According to r²SCAN+D3(BJ), a film, in (110) orientation, of aluminum arsenide (thickness ≈ 14 Å) has a calculated band gap of 1.15 eV.
According to PBEsol, ScLuYLaO6 (space group R3, #146) has a volume of 15.6 Å³ per atom.
According to LDA, α-cristobalite silica (space group P4_12_12, #92) has a calculated band gap of 5.31 eV. As measured, SiO2 (amorphous, fused silica) has a band gap of 9.0 eV (298 K).
At the PBE level, substitutional In on the Al site in D03 triiron aluminide (1/8 substitution) shows a lattice constant a of 5.774 Å, a mean distance from the doped site to its 8 nearest neighbours of 2.580 Å and a change in volume per atom of 2.003 %.
According to PBE+D3(BJ), Sn6CuAu5(10-10) surface (space group P-3m1, #164) (film 11.2 angstroms in thickness) has a work function of 4.38 eV.
At the PBE level, CrMoN2 (space group Pmm2) (remark: doubtful) shows a lattice constant a of 2.730 Å, a lattice constant b of 2.794 Å, a lattice constant c of 4.811 Å, a density of 7.965 g/cm³, a mean distance to the nearest neighbour of 2.096 Å and a mean distance from Mo to its 6 nearest neighbours of 2.135 Å.
At the SCAN level, a neutral native Na interstitial in ferroelectric sodium nitrite (vs. pure elements, 32 atoms/cell) (remark: doubtful: it includes the strain energy of another functional's geometry) shows a formation energy of -0.32 eV.
According to r²SCAN, Si3C(110) surface (space group Imm2, #44) (film 16.1 angstroms in thickness) has a density of states within about 0.2 eV of the Fermi level of 0.155 states/eV per atom.
At the HSE06@PBE level, substitutional Sn on the B site (site 1 of 2) in boron nitride (space group P-6m2, #187) (1/18 substitution) shows a calculated widest gap near the Fermi level of 3.030 eV, a calculated gap between filled and empty levels of 1.249 eV, a net spin moment of the cell of 1 μB and a largest spin moment on one atom of 0.233 μB. Experimentally, undoped BN (P-6m2) has an optical gap of 6.04 eV (deep-UV cryogenic micro-photoluminescence of the exciton).
At the LDA level, Al4TaTi (space group Amm2, #38) shows a volume of 15.3 Å³ per atom.
According to PBE, substitutional C on the N site (next to 2 Ge) in LiNaGe2Si2N6 (space group Cm, #8) (8.33% C substitution) has a net spin moment of the cell of 1 μB and a largest spin moment on one atom of 0.410 μB.
According to PBEsol, AgAu2(11-20) surface (space group P-3m1, #164) (film 4.3 angstroms in thickness) has a surface energy of 1.28 J/m².